1. In4AuSbAs4 in Imm2: MACE-MPA-0 (machine-learned potential) transverse elastic wave velocity in the polycrystal 1.760 km/s, Debye temperature (elastic) 189.6 K
2. orthorhombic MgRuO₄ in Pnc2: TM DOS near EF (about ±0.4 eV) 0.643 states/eV per atom
3. InGaAl2N4 in I-42m, +1.2% biaxial strain in the (001) plane: HSE06 calculated energy band gap 3.10 eV
4. orthorhombic LiTlCl₂ in Cmcm, +1.5% biaxial strain in the (010) plane: HSE06 calculated lowest direct bandgap 4.732 eV
5. FeCuN in P4/nmm, at 12 GPa: CHGNet 0.3.0 (machine-learned potential) (remark: without LO-TO splitting) highest-frequency Γ mode without LO–TO splitting 457 1/cm
6. hexagonal Ti₂InO in P6₃/mmc: r2SCAN (remark: without LO-TO splitting) highest-frequency Γ mode without LO–TO splitting 457 1/cm
7. orthorhombic B₂PAs in Pmc2₁, -1.2% biaxial strain in the (001) plane: rSCAN calculated lowest direct bandgap 1.339 eV
8. HfZrSe3Te in P3m1: HSE06+D3(BJ) cell volume per atom 24.8 Å³/atom
9. tetragonal Cs₂PbCl₂At₂ in I4/mmm, +1% uniaxial strain along [110]: r2SCAN lowest optical-branch frequency at the BZ center (negative for an imaginary mode) 21.31 1/cm, average electronic part of the relative permittivity 3.656, n_avg (long-wavelength limit, mean over directions) 1.912
10. trigonal VZrPtS₆ in P3m1: HSE06+D3(BJ) lowest optical-branch frequency at the BZ center (negative for an imaginary mode) 35.91 1/cm
11. orthorhombic Ti₃SnO₈ in Immm: HSE12s calculated energy band gap 3.83 eV
12. InGa2P3 in I-4m2, -2.4% biaxial strain in the (001) plane: PBEsol elastic strain energy 10.08 meV/atom, ⟨σ∥⟩ (tension positive) -3.111 GPa
13. SrHfO3 in Cmcm: r2SCAN+D3(BJ)-ATM εs 22.6; vs experiment: SrHfO3 (Pnma): static permittivity 31 (ceramic, at 1 MHz)
14. tetragonal K₂MoCl₄Br₂ in I4/mmm: HSE06 calculated energy band gap 1.35 eV
15. tetragonal LaZn₂Sb in P4/mmm: PBEsol c13 32.45 GPa, c33 80.36 GPa, c44 30.63 GPa, Poisson's ratio (Hill) 0.262, longitudinal sound velocity vl (polycrystalline) 3.862 km/s, transverse elastic wave velocity in the polycrystal 2.193 km/s
16. tetragonal tantalum monoarsenide in I4₁md: SevenNet-0+D3(BJ) (machine-learned potential) cell volume per atom 17.1 Å³/atom
17. rhombohedral Na₂Li₂CaP₂ in R3̄m, -2.4% uniaxial strain along [1-100], other dimensions held: HSE06 calculated lowest direct bandgap 2.029 eV
18. cubic Al₄P₃N in P4̄3m: r2SCAN mh* (harmonic average over directions) 0.418 m₀, max. Γ phonon freq. (computed cell) 520.2 1/cm, mixing enthalpy with respect to F4̄3m AlP and F4̄3m AlN 192.5 meV/atom
19. tetragonal Fr₃YF₆ in I4/m: BEEF-vdW cell volume per atom 26.9 Å³/atom
20. tetragonal InTl₂ in I4/mmm: PBEsol calculated energy band gap 0.00 eV
21. Zn2Sb in P63/mmc: mBEEF (remark: doubtful: it includes the strain energy of another functional's geometry) formation energy per atom 0.14 eV atom⁻¹
22. C40 tantalum disilicide in P6₄22: SCAN DOS near EF (about ±0.2 eV) 0.339 states/eV per atom
23. orthorhombic lanthanum yttriate, at 6 GPa: HSE06 calculated lowest direct bandgap 6.375 eV
24. Ba2Ag6SnPb in Amm2: SevenNet-0 (machine-learned potential) cell volume per atom 27.3 Å³/atom
25. tetragonal Mg₂Sc₂Cu in I4/mmm, -1.5% uniaxial strain along [100], other dimensions held: OFR2 DOS near EF (about ±0.2 eV) 0.720 states/eV per atom
26. trigonal In₃Al₃P₂Sb₄ in P3m1, at 1.5 GPa: HSE06 cell volume per atom 28.2 Å³/atom
27. HfMoSe3Te in P3m1: rVV10 formation energy per atom -0.64 eV atom⁻¹
28. tetragonal MgSc₂Ti in P4/mmm: PBEsol DOS near EF (about ±0.2 eV) 1.073 states/eV per atom, mean Fermi speed 1.899 10⁵ m/s, polycrystalline shear modulus in the Voigt-Reuss-Hill approximation 34.57 GPa, VRH Young's modulus 87.23 GPa, c11 112.7 GPa, c12 20.15 GPa
29. MnCo2Sn in Fm-3m, +3% uniaxial strain along [110]: SevenNet-l3i5 (machine-learned potential) (remark: without LO-TO splitting) highest-frequency Γ mode without LO–TO splitting 213 1/cm
30. ZnTa2O6 in P42/mnm: SevenNet-0 (machine-learned potential) bulk elastic modulus 182 GPa
31. monoclinic Pd₄AuIn in C2/m, at 9 GPa: HSE06 calculated energy band gap 0.00 eV
32. hexagonal elemental nitrogen in P6₃/mmc: DD-PBE0 calculated lowest direct bandgap 14.57 eV; vs experiment: N2 (Pa-3): optical gap 8.5 eV (film, 6 K, VUV absorption)